DFT results

Task: estimate the rMS-RPBEl result for Sn₄CdSe₅ [I4/m, #87] (+1.5% (001) biaxial strain, out-of-plane dimension fixed) (remark: doubtful: the cells may differ in a second way, such as a distortion that only some of them made, so their differences needn't come from the stated change).
Answer: calculated min. direct gap 0.369 eV

Task: estimate the PBEsol+D3(BJ) result for C₁₇H₂₂B₁₀ [P1̄, #2] (pressure: 0.5 GPa).
Answer: calculated bandgap energy 1.89 eV

Q: What does MACE-MPA-0 (machine-learned potential) give for Cu₃Ni₃Zr₂ [R32, #155]?
A: The G_VRH is 32.08 GPa, the Hill-averaged Young's modulus is 89.70 GPa, the elastic stiffness c11 is 188.5 GPa, the elastic stiffness c12 is 116.3 GPa, the elastic stiffness c13 is 126.4 GPa and the elastic stiffness c33 is 210.5 GPa.

Task: estimate the PET-OMat-S (machine-learned potential) result for V₆PdPtSi₄ [Pm, #6].
Answer: volume 13.6 A^3/atom

Q: What does r²SCAN give for KCNS [Pbcm] (remark: doubtful)?
A: The electron effective mass is 0.86 m0.

Task: estimate the vdW-DF-cx result for MgGeTe2 [P4/mmm].
Answer: bulk elastic modulus 51 GPa

Task: estimate the r²SCAN result for Ag₂GeS₃ [Cmc2₁, #36] (uniaxial strain ε = -2.4% along [010]).
Answer: energy relative to the unstrained structure 1.751 meV/atom and axial stress under uniaxial loading (tensile positive) -1.012 GPa

Q: What does HSE06 give for Bi₂O₂Se [I4/mmm, #139] (uniaxial strain ε = -0.8% along [100])?
A: The electron effective mass is 0.19 m0.
When unstrained Bi2O2Se (I4/mmm) is measured, the electron mass is 0.37 m_e (along c).

Q: What does LDA give for S [P2₁/c, #14] (pressure: 2 GPa)?
A: The calculated bandgap energy is 1.91 eV.
When S (Fddd) at ambient pressure is measured, the band gap is 2.5 eV.

Task: estimate the optB88-vdW result for C2H6Zn [P21/c].
Answer: volume 9.9 A^3/atom

Q: What does rSCAN give for ordered Sn₀.₅Ge₀.₁₂₅Si₀.₃₇₅ [P3m1, #156] (remark: doubtful: it includes the strain energy of another functional's geometry)?
A: The enthalpy of formation is 0.24 eV atom⁻¹.

Task: estimate the PET-OMat-S (machine-learned potential) result for Co4Al3Ge [Pmmm].
Answer: volume 11.7 A^3/atom

Q: What does HSEsol give for GaInO₃ [P6₁, #169] (-3% strain along [0001], no Poisson relaxation)?
A: The calculated bandgap energy is 3.59 eV.
When unstrained GaInO3 (β-Ga2O3 type, C2/m) is measured, the band gap is 3.3 eV (approximate).

Task: estimate the MACE-MPA-0 (machine-learned potential) result for PtBaTeO₆ [P312, #149].
Answer: bulk elastic modulus 89 GPa

Task: estimate the vdW-DF2 result for RuCrBr₆ [C2/m, #12].
Answer: electronic DOS in a window of about ±0.2 eV centered on the Fermi energy 0.578 states/eV per atom, spin polarisation near the Fermi level -46.70 % and maximum atom-resolved spin moment 3.056 μB

Q: What does r²SCAN give for FeUAs₂ [P4/nmm, #129] (uniaxial strain ε = +1% along [100]) (remark: doubtful)?
A: The volume is 17.7 A^3/atom.

Task: estimate the BEEF-vdW result for MgCu₂Au [I4̄m2, #119].
Answer: electronic DOS in a window of about ±0.2 eV centered on the Fermi energy 0.303 states/eV per atom and average Fermi velocity 11.24 10⁵ m/s

Q: What does r²SCAN give for Zn₄SnMgO₆ [P3, #143] (remark: doubtful: it includes the strain energy of another functional's geometry)?
A: The enthalpy of formation is -1.76 eV atom⁻¹.

Task: estimate the HSE06 result for In₅Al₃Pd₂Ce [Cm, #8] (under biaxial strain of +1.5% in the (100) plane).
Answer: calculated bandgap energy 0.00 eV

Task: estimate the LDA result for Al₃Np [Pm3̄m, #221] (remark: not the ground state).
Answer: magnetic moment 0.91 Bohr magnetons per atom

Task: estimate the r²SCAN result for Ta5Zn3 [I4/mcm].
Answer: density 13.94 g/cm3, ⟨dNN⟩ 2.644 Å, a-axis length 10.22 Å, lattice constant c 5.020 Å and mean bond length between the Zn site and its 10 nearest neighbours 2.747 Å

Q: What does r²SCAN give for Au₈Mo [I4/mmm, #139]?
A: The magnetic moment is 0.36 Bohr magnetons per atom.

Task: estimate the HSE06 result for wurtz-stannite Cu₂MgSiS₄ (under biaxial strain of -0.5% in the (001) plane).
Answer: calculated min. direct gap 3.127 eV
Experimentally, unstrained Cu2MgSiS4 (orthorhombic, Pmn21) has a band gap of 3.2 eV.

Q: What does r²SCAN give for AgLi₂Sb [Amm2, #38]?
A: The electronic DOS in a window of about ±0.2 eV centered on the Fermi energy is 0.216 states/eV per atom and the average Fermi velocity is 3.394 10⁵ m/s.